Simulation summary

r²SCAN run on Na2IrB (Immm) finished: volume = 19.7 Å³ per atom
r²SCAN run on Y₂Mn₂B₇C (No. 26) finished: volume = 9.6 Å³ per atom
r²SCAN run on Ag₂Hg₂SiSeS₄ (No. 4), spin polarisation off finished: volume = 23.6 Å³ per atom
r²SCAN run on NiCuSb₂ (No. 164) finished: volume = 18.3 Å³ per atom [observed: volume 18.26 Å³/atom (diffraction)]
HSE run on LiGaAl₂O₂N₂ (No. 26) finished: volume = 10.5 Å³ per atom
r²SCAN run on CaHf₂N₃ (No. 164) finished: volume = 12.5 Å³ per atom
r²SCAN+rVV10 run on LiNiBi (No. 216) finished: volume = 18.1 Å³ per atom
r²SCAN run on Ba₄Ta₂Se₉ (No. 15) finished: volume = 31.7 Å³ per atom
GGA-PBEsol run on TiInB (P-6m2) finished: volume = 14.6 Å³ per atom
r²SCAN+D4 run on Sb25Te12 (P-3m1) finished: volume = 31.7 Å³ per atom
r²SCAN run on Pt2FeAl (I4/mmm) finished: volume = 14.1 Å³ per atom
r²SCAN+rVV10 run on Ca₄Sn₃Te₇ (No. 139) finished: volume = 32.0 Å³ per atom
r²SCAN run on Fe₂Co₃NiAl₂ (No. 224) finished: volume = 11.6 Å³ per atom
r²SCAN run on LiZnFeMo3O8 (R3m) finished: volume = 10.8 Å³ per atom
r²SCAN+rVV10 run on Ba2MgTeS2 (Pnma) finished: volume = 30.5 Å³ per atom
r²SCAN run on Hf₄SiN₂ (No. 63) finished: volume = 14.7 Å³ per atom